OsIr<sub>2</sub>Al<sub>2</sub>Ge<sub>5</sub> (321) surface in I4/mmm by r2SCAN → surface energy γ 1.43 J m-2
iron(III) niobate in P-42<sub>1</sub>m by r2SCANh → V/N 11.0 Å³ per atom; vs experimental value: FeNbO4 (P2/c): volume = 10.82 Å³/atom (diffraction)
CuAl<sub>4</sub>O<sub>8</sub>H<sub>3</sub> in P-6m2 by r2SCAN → formation enthalpy -2.42 eV atom⁻¹
KInO<sub>2</sub> in R-3m by r2SCAN → G-modulus 54 GPa, tensile modulus 139 GPa
Dy<sub>12</sub>Pb<sub>3</sub>SnB<sub>4</sub> (110) surface in Im-3m by r2SCAN → surface energy γ 1.28 J m-2
VRu<sub>2</sub>Rh<sub>8</sub>Ir in P4/mmm by r2SCAN → theoretical VBM–CBM gap 0.00 eV
BiInO3 in R3c by r2SCAN → V/N 14.5 Å³ per atom; vs experimental value: BiInO3 (Pna21): volume = 13.99 Å³/atom (diffraction)
Tc<sub>4</sub>Os<sub>4</sub>CN in P3m1 by r2SCAN (remark: with spin-orbit coupling) → formation energy ΔE<sub>cp</sub> relative to the most competing phases 31 meV/atom
Ni2FeS3 in Pmmn by r2SCAN → G-modulus 19 GPa, tensile modulus 46 GPa
tau-manganese aluminum in P4/mmm by r2SCAN → largest atom-resolved magnetic moment 3.17 μB, saturation magnetisation μ_0M_s 0.00 T, magnitude of the spin polarization at the Fermi level 0.00 %, energy of the lowest non-ferromagnetic order relative to the ferromagnetic state -47 meV per magnetic atom; vs experimental value: MnAl (phase not stated): saturation magnetisation = 0.704 T; MnAl (τ, P4/mmm): ordered moment = 1.94 μB (for Mn)
NiMnO<sub>2</sub>F<sub>2</sub> in P2/c by Boltzmann equation in r2SCAN+U → relative contribution of phonon coherences to the lattice thermal conductivity at 300 K (BTE, r2SCAN+U) 1.84 %, average frequency-normalised phonon broadening at 300 K from r2SCAN+U Boltzmann transport calculations 0.83 %
SrLaGaSnO<sub>6</sub> in P2<sub>1</sub>, wavelength: 248, thickness: 2000, diameter: 50, bias: 3, gap: HSE06, bands: semilocal, hole mobility: 10.6, shift: 0.28 by HSE06, with r2SCAN's spin-orbit correction and a shift set by hand (remark: with an input set by hand) → theoretical bandgap of the photodiode absorber 4.67 eV